Simulation summary

According to PBE0-D3(BJ)/SMD//B3LYP-D4 with 12 explicit outer waters, the complexation of aqueous TaO(OH)3(H2O)2 by C2H4O3 to form Ta(C2H2O3)(OH)3(H2O) plus 2 H2O (ligand, in any protonation state: glycolate) (remark: not checked against measurements, and ωB97M-V/SMD's mean absolute error on binding constants is 1.8 log units) has a base-10 logarithm of the equilibrium constant at 25 °C of 7.5. According to rev-vdW-DF2, cleavage of chlorine from surface-bound SiCl2CH3, with SiClCH3 and Cl both staying adsorbed, on C54-TiSi2(111) terminated by silicon (remark: this method missed its lab check) has an intrinsic activation energy of the surface step, from the adsorbed reactant of 0.14 eV. At the HSE06 (partly with r2SCAN force constants) + T-matrix and Boltzmann transport level, V_N in GaN (direction-averaged, defect charge +1, carrier-phonon scattering not included) (remark: the same calculation in r2SCAN missed its lab check on dopants that give free carriers; the defect's scattering is probably a little low; a lower structure may have been missed; this charge state may not be the stable one) shows a defect concentration nd that lowers κL by 10% at 300 K of 3.2e+18 per cm³ and a defect concentration nd that lowers κL by 50% at 300 K of 5.8e+19 per cm³. At the r2SCAN on HSE06 geometries level, a Zn-on-In antisite in InGaZnO4 (P2/m) (Ga and Zn ordered in rows, charge +1, spin 1, on the In site with 6 O at a mean 2.19 Å, about Cs symmetry, nucleus: O with 2 Zn at 2.04 to 2.05 Å and 2 In at 2.16 to 2.22 Å, 2.61 Å from the atom with the most spin, mean of 2 alike) (remark: in a test radical the isotropic part was over 25% off the all-electron value) shows a ¹⁷O hyperfine coupling (Axx + Ayy + Azz)/3 of -16.1 MHz and a ¹⁷O dipolar hyperfine coupling T (A∥ = a_iso + 2T) of -16.6 MHz. At the rev-vdW-DF2 level, the carbon-depositing step CNH* → NH* + C* on the (111) face of iridium (remark: not checked against measurements) shows a ΔrE for separately adsorbed species of -0.30 eV. At the hybrid DFT (HSE06) level, a Si vacancy near the SiO2/Si(110) interface (d = 2.9 Å into Si from interface 1, 4 bonded Si neighbours) (remark: one site in one model) shows a spin-only total magnetic moment of the supercell, charge state -1 of 1 μB, a closest Si–Si distance across the vacancy at charge -1 of 2.66 Å and a Hirshfeld spin population of the most spin-polarized atom, Si, charge state -1 of 0.24 μB. According to PBE0-D3(BJ)//ωB97X-D3(BJ), the gas-phase dissociative ionization e⁻ + CuF(dmap) → Cu(dmap) + F⁺ + 2 e⁻ (dmap: 1-dimethylamino-2-propoxo) (remark: not checked against measurements; the double hybrid and the other functionals disagree) has a thermochemical reaction threshold ΔE(0 K) of 21.99 eV. According to DFT (r2SCAN), a two-Si-backed N dangling-bond trap near the Si3N4-on-Si(001) interface (1.6 Å into the amorphous Si3N4 from interface 2, total charge +1, reaction: N-H → bare N + H in a nearby bond) (remark: one path at one site in one model; the atom ends bonded to another, not bare; a carrier stays in the bands, so the reacting atoms have another charge; only H's modes are counted, with one too many at the saddle; not checked against measurements) has a zero-point energy of the transition state minus that of the reactant state, with hydrogen of -0.162 eV, a ΔE_ZPE‡ (forward, D) of -0.115 eV, a zero-point vibrational energy correction to the reverse activation barrier, ordinary hydrogen (¹H) of -0.075 eV, a zero-point contribution to the barrier of the back reaction with deuterium of -0.053 eV, a zero-point energy correction to the reaction energy, with hydrogen of -0.087 eV and a zero-point energy correction to the reaction energy, with deuterium of -0.062 eV. According to r2SCAN with HSE06 band edges, H replacing O in HfO2 (P42/nmc) (under the most favourable growth conditions for the dopant, Δμ_H = -0.71 eV and Δμ_O = -5.52 eV relative to the elemental phases) (remark: not checked against measurements) has an E_f(q = +3, EF = E_VBM) of -10.65 eV, an E_f(q = +1, EF = E_VBM) of -4.19 eV and a ΔHf (EF = E_VBM + Eg/2) of -1.10 eV. According to DFT (r2SCAN), a H interstitial defect next to Al replacing Si in beta-Si3N4 (q = 0) has a Bader charge of one N atom 1.1 Å from the defect center of -2.12 e, a Bader charge of one N atom 1.9 Å from the defect center of -2.32 e, a Bader charge of one N atom 2.3 Å from the defect center of -2.32 e, a Bader charge of one N atom 2.5 Å from the defect center of -2.28 e, an average Bader charge of 3 Si atoms 2.5 Å from the defect center of 3.08 e and a Bader charge of one N atom 2.7 Å from the defect center of -2.32 e. At the scalar-relativistic ωB97M-V level, the Mo–Sb pair (neutral atoms, isolated) (lowest potential curve found, separated-atom asymptote set to zero) (remark: not checked against measurements) shows a pair potential V(r) at r = 1.4 Å of 50.09 eV, a pair potential V(r) at r = 1.5 Å of 33.42 eV, a pair potential V(r) at r = 1.6 Å of 22.01 eV, a pair potential V(r) at r = 1.8 Å of 7.892 eV, a pair potential V(r) at r = 2 Å of 1.724 eV and a pair potential V(r) at r = 2.2 Å of -0.760 eV. At the DFT-PBEsol level, the 8-formula-unit anatase TiO2 supercell with 3 Ge substituted for Ti (one SQS supercell relaxed to zero stress, P2 symmetry, parent anatase axes, a ≤ b) (remark: the same calculation in PBEsol on the r2SCAN+rVV10 structure missed its lab check) shows an ε∞,aa of 5.62, a b-axis optical permittivity of 5.62 and an ε∞ (E ∥ c) of 5.57. At the harmonic transition-state theory on RPBE//rev-vdW-DF2 level, the reaction N2* → 2 N* on Si-terminated tetragonal MoSi2(112) precovered with 16.9 Si per nm² (1.24 nm² cell) (remark: the surface itself rearranges; the layer rearranges into a lower form than its reference; the layer has a lower arrangement that the search missed; counts from the reactant's rearranged layer) shows a log10 of the forward rate constant in s⁻¹ at 200 °C of -1.5, a log10 of the forward rate constant in s⁻¹ at 300 °C of 0.3, a log10 of the forward rate constant in s⁻¹ at 400 °C of 1.5 and a log₁₀(k_−1/s⁻¹), reverse step, per site with θ = 1 for each reacting adsorbate, T = 300 °C of -2.3. At the DFT-PBEsol level, the surface step with line direction [1-11] on the (110) plane of RuAl (Pm-3m) (no reconstruction, monolayer-high, from the (4 3 -1) vicinal surface with 8.5 Å wide terraces) (remark: the same calculation in r2SCAN+rVV10 missed its lab check) shows an energy to form one repeat length of step edge of 826 meV and a step line energy of 160.1 meV/Å. According to r2SCAN-D4//ωB97X-D3(BJ), the reaction SiHCl2I(g) + e⁻ → SiHClI⁺(g) + Cl(g) + 2e⁻ (remark: not checked against measurements) has a thermochemical reaction threshold ΔE(0 K) of 12.15 eV. At the RPBE level, interstitial H at the coincidence interface of Pnma NiSi(010) with Ta-terminated WC-type TaN(0001) (1.42 nm² of interface per solute atom, surface cell ratio 5:19, relative rotation 7.4°, residual TaN strain 3.5% / -3%) (remark: the same calculation in r2SCAN missed its lab check; an idealized interface, with no sites tried inside the TaN; the conductor would break within itself first) shows a ΔW_sep per solute atom (Rice-Wang), solute on the NiSi fracture surface, negative for embrittlement of -0.13 eV. According to ωB97M-V/SMD//B3LYP-D4 with no outer waters, the aqueous species Cu(C3H4N2)2⁺ (linear, singlet, ligand bound by 2 ring N, protonated at ring N ×2; ligand, in any protonation state: imidazole) has a Cu partial atomic charge (IAO) of 0.68 e, a mean intrinsic atomic orbital charge per imidazole ligand of 0.16 e and a q_IAO(most positive H) of 0.377 e. According to CCSD(T)//ωB97X-D3(BJ), the reaction OsO4(g) + e⁻ → OsO3⁺(g) + O(g) + 2e⁻ (remark: not checked against measurements; some of this molecule's thresholds have a large triples correction) has a thermochemical reaction threshold ΔE(0 K) of 15.55 eV. At the HSE06-D3(BJ)//r2SCAN+rVV10 level, the reaction Si-H* + Ru(PhEt)(Et-chd) → Si-Ru(Et-chd)(PhEt·H)* (Ru(PhEt)(Et-chd) = (1-ethyl-1,4-cyclohexadiene)(ethylbenzene)ruthenium) on Si(100)-(2×1), with one H on each dimer atom (1.18 nm² cell) (remark: not checked against measurements; the path runs on past a lower product) shows a ΔE_rxn (separated reactants → adsorbed products) of -0.12 eV. According to LAK on r2SCAN geometries, an O atom (neighbours Ga at 1.84 Å (which has 4 O), Ga at 1.92 Å (4 O), In at 2.09 Å (5 O); 2.4 Å from the defect) at an O vacancy (charge +2; the missing O was bonded to 2 In and 1 Ga; nearest metals In at 2.2 Å, In at 2.2 Å, Ga at 2.3 Å, Ga at 3.5 Å and Ga at 3.5 Å) in amorphous indium-gallium oxide (1:1 In:Ga) (remark: such values missed their lab check; a learned potential made the glass) has a ¹⁷O C_Q of 5.95 MHz and a quadrupole asymmetry parameter η of 0.39. According to transition-state theory on rev-vdW-DF2//r2SCAN+rVV10, the reaction O-H* + SiMe2(C2H4CF3)(NMe2) → O-SiMe2(C2H4CF3)* + HNMe2 (SiMe2(C2H4CF3)(NMe2) = (dimethylamino)dimethyl(3,3,3-trifluoropropyl)silane) on a-SiO2 slab with 4.1 surface OH per nm² (1.45 nm² surface unit cell, gas-phase pressure of 10 Pa) (remark: this method missed its lab check on sticking probabilities; one patch of a glass that a learned potential made; the saddle may be that of another motion; the slab has a lower form) has an Arrhenius Ea of the reaction from the adsorbed state at 250 °C of 0.72 eV, a base-10 logarithm of the unimolecular rate constant from the adsorbed state in s⁻¹ at 250 °C of 4.7, a log10 of the reverse rate constant in s⁻¹ at 250 °C of 0.5 and a log10 of the probability of reaction per gas-surface collision at 250 °C of -4.8. At the DFT-PBEsol level, wurtzite Al0.75Sc0.25N with 16.7% In on the cation sublattice (zero external stress, random alloy modelled by one Al28Sc12In8N48 SQS) (remark: not checked against measurements) shows a cell length a of 3.284 Å and a lattice constant c of 5.152 Å. At the LAK on r2SCAN geometries level, the 21 Ga atoms in amorphous indium gallium zinc oxide with an atomic ratio of In:Ga:Zn = 1:3:6 (defect-free, melt-quenched sample 4) (remark: such values missed their lab check; a learned potential made the glass) shows a site-averaged absolute value of C_Q for ⁷¹Ga (all Ga sites) of 15.2 MHz, an average absolute nuclear quadrupole coupling constant (C_Q) of ⁷¹Ga for the 16 sites with 4-fold oxygen coordination of 15.6 MHz and an average absolute nuclear quadrupole coupling constant (C_Q) of ⁷¹Ga for the 5 sites with 5-fold oxygen coordination of 13.9 MHz. At the r2SCAN+rVV10 level, a vacuum-separated ZrO2 (110) slab containing 5 cation planes and constructed from the tetragonal structure (space group P42/nmc) (3.6 x 3.6 x 5.2 Å reference cell for hkl, uncovered surfaces, symmetry kept fixed) (remark: not checked against measurements; keeps its phase only while its symmetry is held) shows a cation interlayer distance d_1,2, counted from the surface and averaged over the two sides of the slab of 2.600 Å and a cation interlayer distance d_2,3, counted from the surface and averaged over the two sides of the slab of 2.573 Å. At the CCSD(T)//ωB97X-D3(BJ) level, gaseous ZnF2 (name: zinc difluoride) shows an ionisation energy (vertical) of 13.98 eV. According to HSE06 on r2SCAN geometries, I_Te at the (111) CTB in ZnTe (F-43m) (rotation twin, q = +1) (remark: not checked against measurements) has a dopant segregation energy at the site closest to the fault plane, taken from the side of the polar fault with the lower dopant energy, negative values meaning segregation is favored of -0.009 eV. At the RPBE ΔSCF on r2SCAN+rVV10 geometries level, a surface Mo atom (bonded to H and 10 Mo; level with the adsorbate-free surface's top heavy atom; one of 2 alike) beside the adsorbed product of the step N2H4 → NHNH2* + H* (N2H4 dissociates at a bond to H) on clean Mo(110) (coverage = 0.89/nm2) (remark: the product may have lower forms) shows a Mo 3d5/2 binding energy (referenced to the Fermi level, calibrated to one measured line) of 227.66 eV and a Mo 3d5/2 chemical shift referenced to the substrate's own Mo 3d5/2 line of -0.24 eV. At the r2SCAN with spin–orbit coupling level, Ta3B4 (Immm) (r2SCAN structure, axes a < b < c) shows a specific Sharvin conductance, (111) plane of 0.682 ×10¹⁵ S/m². When MgRuSn4 (I4/mcm) is measured, a = 6.747, c = 11.181 Å (diffraction). According to DFT (r2SCAN), MgRuSn4 (I4/mcm) has a cell length a of 6.782 Å and a lattice parameter c of 11.297 Å. At the a mean-field microkinetic model on RPBE//rev-vdW-DF2 (worse than guessing on published processes) level, thermal ALD of Rh on Rh(111) from Rh(Me-amd)(CO)2, then NH3 (doses: 10 Pa for 2 s then 100 Pa for 10 s, with 5 s purges, Me-amd: N,N'-dimethylacetamidinate) (remark: this model missed its lab check; the model has no sink for the precursor's carbon, so any that stays limits growth; self-limited growth, with solid C favoured; growth that counts as self-limited may still rise with the dose) shows a net Rh atom uptake per ALD cycle at 300 °C of 2.5 atoms/nm² and a net Rh atom uptake per ALD cycle at 400 °C of 4.3 atoms/nm². According to r2SCAN-D4/SMD//B3LYP-D4, the aqueous oxidation of the Si-Si bond of Si(SiH3)2F-SiH3 (a cluster model of silicon) by H2O2 (3 further explicit waters, etchant at 1 mol/L, multistep oxidation) (remark: this method missed its lab check) has a Gibbs free energy barrier at 25 °C (largest rise from the reactants or any preceding minimum) of 41.5 kJ/mol and a decadic logarithm of the Eyring–Polanyi rate per bond in s⁻¹ at 25 °C with etchant at 1 mol dm⁻³ of 5.5. At the DD-r2SCAN level, interstitial H in HfZrO4 (Pc) (an ordered alloy, in its lowest form at each charge) (remark: not checked against measurements) shows a lowest principal value of the elastic dipole tensor for q = -1, EF = E_VBM (positive = expansive) of -2.1 eV, an intermediate principal value of the force dipole tensor (elastic dipole, positive for dilation of the crystal) in the -1 charge state, EF at the valence band top of 6.1 eV and a largest principal value of the elastic dipole tensor in charge state -1 with the Fermi level at the VBM (positive for lattice expansion) of 9.5 eV.